crystal  symmetry  case  theory  remark  result  experiment
rock-salt InN  -  -  DFT-r2SCAN  without LO-TO splitting  top zone-centre optical mode 284 1/cm  InN (F-43m): highest zone-centre phonon = 457 cm⁻¹ (film, Raman scattering)
rhombohedral AlBNAs  R3m  -  PET-MAD-S 1.6 (machine-learned potential)  -  enthalpy of formation -0.65 eV/atom  -
CsCl-type RbBr  -  +2.25% strain along [110], no Poisson relaxation  DFT-PBEsol  -  average nearest-neighbour interatomic distance 3.527 Å; distance from rubidium to the closest atom in its first coordination shell 3.527 Å; longest Rb bond length in the first coordination shell 3.580 Å  -
Pt3S2Se4  P3m1  -  rev-vdW-DF2  doubtful: it includes the strain energy of another functional's geometry  enthalpy of formation -0.39 eV/atom  -
4H-SiC  -  +3.6% biaxial (0001) strain at constant perpendicular cell length  GW (G0W0 from PBE)  -  calculated energy gap 2.77 eV  unstrained SiC (4H, P63mc): band gap = 3.26 eV (below 5 K)
orthorhombic TaSiCSn  Pmm2  under 20 GPa  DFT-PBE  -  V/N 15.0 A^3/atom  -
CuAu-ordered CuInS2  P-4m2  -1% uniaxial strain along [100]  DFT-PBE  -  energy relative to the unstrained structure 0.421 meV per atom; uniaxial stress (tension positive) -0.683 GPa  -
orthorhombic magnesium zinc oxide (Mg5ZnO6)  Cmmm  under 8 GPa  PBEsol+D3(BJ)  -  calculated lowest direct bandgap 4.346 eV  -
tetragonal titanium molybdenum nitride (TiMoN)  I41md  -  DFT-PBEsol  -  density of states N(E) averaged over approximately EF ± 0.2 eV 0.868 states/eV per atom  -
hexagonal LaRh3Ga2 intermetallic  P6/mmm  (0001) in-plane biaxial strain of +1%  MACE-MPA-0 (machine-learned potential)  -  energy relative to the unstrained structure 2.400 meV per atom; mean biaxial stress (tension positive) 2.110 GPa  -
tetragonal LaVO2S  P4/mmm  under 8 GPa  DFT-PBEsol  -  cell parameter a 3.860 Å; unit-cell edge length c 4.484 Å; crystallographic density Dx 6.312 g cm⁻³; average nearest-neighbour interatomic distance 2.152 Å; distance from vanadium to the closest atom in its first coordination shell 1.930 Å; longest V bond length in the first coordination shell 1.930 Å  -
ZrFe6Ge6  P6/mmm  spins ferromagnetic  DFT-r2SCAN  doubtful  V/N 14.0 A^3/atom  ZrFe6Ge6 (P6/mmm): volume = 13.59 Å³/atom (diffraction)
monoclinic gallium aluminum indium phosphide (GaAlInP3)  Cm  -  DFT-r2SCAN  -  harmonic mean of the directional hole effective masses 0.277 m_0; energy measured from that of the P3m1 ordering with an unlike-pair fraction of 33% -7.768 meV per atom  -
monoclinic W2GeSi3  Cm  -  PET-MAD-S 1.6 (machine-learned potential)  -  bulk modulus 193 GPa  -
CaCuOS  Pmmm  -  SCAN  -  avg. Fermi velocity vF 6.638 10⁵ m/s  -
rock-salt AgBr  Fm-3m  (111) in-plane biaxial strain of -0.5%  GFN1-xTB (tight binding)  -  effective mass of electrons 0.60 m_0  unstrained AgBr (rocksalt, Fm-3m): electron mass = 0.288 m_e (polaron mass, cyclotron resonance)
cubic zirconium tin nitride (ZrSn5N8)  F-43m  -  PET-OMAD-S (machine-learned potential)  -  Hill-averaged shear modulus GH 95.17 GPa; Hill Young's modulus EH 242.5 GPa; elastic stiffness constant C11 278.0 GPa; elastic stiffness constant C12 129.6 GPa; elastic stiffness constant C44 112.4 GPa  -
rutile SnO2  P42/mnm  started as Pnnm  DFT-PBE  -  bulk modulus 172 GPa  bulk modulus = 200 GPa (cassiterite, isothermal)
beta-SnSe  Cmcm  +0.8% uniaxial strain along [001]  rev-vdW-DF2  -  longest Sn bond length in the first coordination shell 3.030 Å; mean lateral strain ε_lat -0.225 %  -
rhombohedral BaTiO3  -  (0001) in-plane biaxial strain of +1.5%  GW (G0W0 from LDA)  -  calculated lowest direct bandgap 4.534 eV  unstrained BaTiO3 (tetragonal, P4mm): smallest direct gap = 3.13 eV (single crystal, 298 K, from k^2 extrapolation, optical absorption edge)
tetragonal Bi2OSI2  P-4m2  -  PBE+D3(BJ)  -  crystallographic density Dx 7.455 g cm⁻³; average nearest-neighbour interatomic distance 2.866 Å; cell parameter a 4.297 Å; unit-cell edge length c 8.685 Å; average distance from the I site to its 13 nearest neighbors 3.759 Å  -
Ag  Fm-3m  -  DFT-PBE  -  density of states at the Fermi level 0.275 states/eV per atom; avg. Fermi velocity vF 14.21 10⁵ m/s; Hill-averaged shear modulus GH 25.19 GPa; Hill Young's modulus EH 68.78 GPa; elastic stiffness constant C11 99.85 GPa; elastic stiffness constant C12 77.84 GPa  shear modulus = 30 GPa (polycrystal, annealed, commercial purity), Young's modulus = 82.7 GPa (293 K, isotropic aggregate), C11 = 120 GPa (fcc, single crystal, 298 K), C12 = 93.4 GPa (A1, single crystal, 298 K, adiabatic)
tetragonal Tl3GeF7  P4/mbm  (001) in-plane biaxial strain of +1.6%  PBE0@PBE  -  calculated energy gap 5.51 eV  -
orthorhombic zirconium titanium sulfide (ZrTiS4)  Pmmn  -  PBEsol0  -  calculated energy gap 2.10 eV  -
monoclinic titanium niobium nitride (TiNbN2)  P2/m  -  DFT-r2SCAN  -  density of states N(E) averaged over approximately EF ± 0.4 eV 0.421 states/eV per atom  -
orthorhombic indium selenide (InSe)  Pnnm  constrained to the InS lattice  DFT-PBE  -  Hill-averaged shear modulus GH 18.36 GPa; Hill Young's modulus EH 46.80 GPa; Poisson's ratio (Voigt–Reuss–Hill average) 0.275; polycrystalline longitudinal elastic wave velocity vl 3.095 km s⁻¹; aggregate shear-wave velocity VS 1.725 km s⁻¹  -
monoclinic zirconium titanium tin sulfide (ZrTiSn2S8)  C2/m  -3.6% biaxial (001) strain at constant perpendicular cell length  HSE03  -  calculated energy gap 0.73 eV  -
orthorhombic lead zirconium hafnium oxide (Pb3ZrHf2O9)  Pmm2  -  DFT-r2SCAN  -  calculated energy gap 2.63 eV  -
monoclinic GeSi3C3Sn  C2  (001) in-plane biaxial strain of +3%  DFT-PBEsol  -  cell parameter a 10.95 Å; cell length b 4.932 Å; unit-cell edge length c 9.441 Å; crystallographic density Dx 4.498 g cm⁻³; average nearest-neighbour interatomic distance 2.011 Å; distance from tin to the closest atom in its first coordination shell 2.207 Å  -
cubic NbW2Al intermetallic  Fm-3m  -  SevenNet-l3i5 (machine-learned potential)  -  lowest ω_opt(Γ) (< 0 if imaginary) 131.6 1/cm  -
NbW2S3Se3  -  2D slab  DFT-PBEsol  doubtful  workfunction 5.81 eV  -
GeSiO4  P21  -0.75% biaxial strain in the (001) plane  DFT-PBE  doubtful  harmonic mean of the directional hole effective masses 2.857 m_0  -